Calculated properties

monoclinic Na₂NiAlO₄ (C2/m, #12) was studied in r2SCAN+U, where its max. atomic moment equals 1.00 μ_B, its saturation magnetization equals 0.00 T and its energy gain of the FM state over the most stable alternative spin configuration equals -3 meV per magnetic atom. Within r2SCAN+rVV10, tetragonal sodium thioantimonate (I-42m, #121) is found to have a ρ_calc of 2.35 g/cm³ and a cohesive energy of 3.20 eV per atom. Within r2SCANh, trigonal barium zinc tantalate (P-3m1, #164) is found to have a theoretical min. direct gap of 5.01 eV, a theoretical SOC-corrected band gap of 4.75 eV, a ρ_calc of 7.97 g/cm³ and an energy above the convex hull of competing phases of -47 meV/atom. In the lab, Ba3ZnTa2O9 (P-3m1) shows a density of 7.944 g/cm³ (hexagonal perovskite, ceramic, X-ray density). Within r2SCAN+U, β-BaV₂(P₂O₇)₂ is found to have a ρ_calc of 3.41 g/cm³ and an energy above the convex hull of competing phases of -25 meV/atom. cubic Ti₆BiSb (Pm-3, #200) was studied in DFT (r2SCAN), where its max. atomic moment equals 0.60 μ_B, its saturation magnetization equals 0.41 T, its absolute DOS spin polarization at E_F equals 1 % and its energy gain of the FM state over the most stable alternative spin configuration equals 18 meV per magnetic atom. monoclinic BaPbLaI₇ (C2/m, #12) was studied in DFT (r2SCAN), where its total magnetic moment per atom equals 0.0 μ_B/atom. tetragonal YRhTl₅ (P4/mmm, #123) was studied in DFT (r2SCAN), where its formation energy from the elements equals -0.2 eV per atom. Within hybrid DFT (HSE06), BaSi3O7 (C2) is found to have a theoretical min. direct gap of 6.40 eV. double perovskite Cs₂BiCuCl₆ was studied in hybrid DFT (HSE06), where its theoretical min. direct gap equals 3.19 eV. Within DFT (r2SCAN), orthorhombic KInSn₂ (Cmcm, #63) is found to have a ρ_calc of 4.79 g/cm³, an energy above the convex hull of competing phases of 93 meV/atom, a cohesive energy of 2.61 eV per atom and a Fermi-level density of states of 0.28 per eV per atom. monoclinic Tl₂ScInSe₄ (P2/m, #10) was studied in r2SCAN+rVV10, where its total magnetic moment per atom equals 0.0 μ_B/atom. Within DFT (r2SCAN), monoclinic CuTaF₈ (C2/m, #12) (no spin) is found to have a theoretical min. direct gap of 0.48 eV. SrLa2FeCrO7 (P42nm) was studied in r2SCAN+U, where its formation energy from the elements equals -3.0 eV per atom. monoclinic Lu₂CoMnO₆ (P2₁/c, #14) was studied in r2SCAN+U, where its max. atomic moment equals 2.72 μ_B, its saturation magnetization equals 0.66 T and its energy gain of the FM state over the most stable alternative spin configuration equals 6 meV per magnetic atom. Experimentally, it has a saturation moment per atom of 0.6 μB (monoclinic double perovskite, ceramic, in a saturating field, 0.5 K, pulsed-field extraction magnetometry). cubic NaBa₂ReO₆ (Fm-3m, #225) was studied in hybrid DFT (HSE06), where its theoretical band gap E_g equals 3.3 eV. hexagonal LuIr₂Be₃ (P6/mmm, #191) was studied in DFT (r2SCAN), where its max. atomic moment equals 0.13 μ_B, its saturation magnetization equals 0.08 T, its absolute DOS spin polarization at E_F equals 32 % and its energy gain of the FM state over the most stable alternative spin configuration equals 6 meV per magnetic atom.